When the Ag-In-Au-Sn compound AgInAu2Sn2 in R3m is calculated with r²SCAN, the formation enthalpy is -0.14 eV/atom.

When Hf2Ti2O in P-3m1 is calculated with r2SCAN-L, the electronic density of states near the Fermi level (within about 0.2 eV) is 0.806 states/eV per atom.

When BaCaAuP in F-43m is calculated with HSE12s, the computed band gap is 0.82 eV.

We ran PBEsol on In3AlP4 in R3m (+0.75% shear strain between [11-20] and [0001]) and found that its strain energy per atom is 0.129 meV atom⁻¹ and its shear stress τ is 0.229 GPa.

We ran PBEsol on the Co-Ni-Ru compound Co2NiRu5 in I4/mmm and found that its volume per atom is 12.2 Å³ per atom.

We ran Stillinger-Weber (force field) on HgZn2Te3 (mercury zinc telluride) in C2 (remark: doubtful) and found that its lowest Γ-point phonon frequency excluding acoustic modes (imaginary reported as negative) is 37.45 1/cm.

We ran PBEsol+SOC on SnMo3Se8 in R-3 and found that its computed band gap is 0.00 eV.

When YAgAs in P-6m2 is calculated with r²SCAN, the in-plane ρ0 × λ (⊥ c) is 16.09 10⁻¹⁶ Ω m² and the product of resistivity and electron mean free path along the c direction is 16.11 10⁻¹⁶ Ω m².

We ran r²SCAN on Ba2AuAs (barium gold arsenide) in R-3m and found that its electron band mass is 0.31 m_e.

When O4SiSr2 in I4/mmm is calculated with r²SCAN, the computed band gap is 4.68 eV.

Measurements on unstrained Si (4-layer polytype, P63/mmc) find a highest zone-centre phonon of 516 cm⁻¹ (powder, Raman at room temperature). We ran PET-OMat-S (machine-learned potential) on hexagonal diamond Si (+0.75% biaxial strain in the (0001) plane) (remark: without LO-TO splitting) and found that its maximum zone-center phonon frequency (no LO-TO splitting) is 499 1/cm.

When Ba2IrO4 in I4/mmm (+1.2% shear strain between [100] and [001]) is calculated with r²SCAN (remark: without LO-TO splitting), the maximum zone-center phonon frequency (no LO-TO splitting) is 551 1/cm.

When La2RhSe in P4/mmm is calculated with PBEsol, the elastic tensor component C13 is 47.68 GPa, the elastic tensor component C33 is 134.0 GPa, the elastic tensor component C44 is 24.94 GPa, the Poisson's ratio (Voigt–Reuss–Hill average) is 0.338, the aggregate compressional wave velocity VP is 3.891 km s⁻¹ and the polycrystalline transverse sound velocity is 1.927 km s⁻¹.

When ordered K0.5Na0.5ZnAs in P-3m1 is calculated with PBEsol, the elastic tensor component C13 is 11.95 GPa, the elastic tensor component C33 is 35.48 GPa, the elastic tensor component C44 is 16.05 GPa, the Poisson's ratio (Voigt–Reuss–Hill average) is 0.220, the aggregate compressional wave velocity VP is 4.201 km s⁻¹ and the polycrystalline transverse sound velocity is 2.519 km s⁻¹.

When the Pd-Au-Zn compound PdAu2Zn2 in R-3m is calculated with PBEsol, the elastic tensor component C33 is 187.9 GPa, the elastic tensor component C44 is 48.66 GPa, the Poisson's ratio (Voigt–Reuss–Hill average) is 0.380, the aggregate compressional wave velocity VP is 3.868 km s⁻¹, the polycrystalline transverse sound velocity is 1.702 km s⁻¹ and the elastic-constant Debye temperature TD is 231.4 K.

When the V-In compound V4In3 in P6/mmm is calculated with r²SCAN (remark: not the ground state; doubtful), the lowest Γ-point phonon frequency excluding acoustic modes (imaginary reported as negative) is 28.51 1/cm.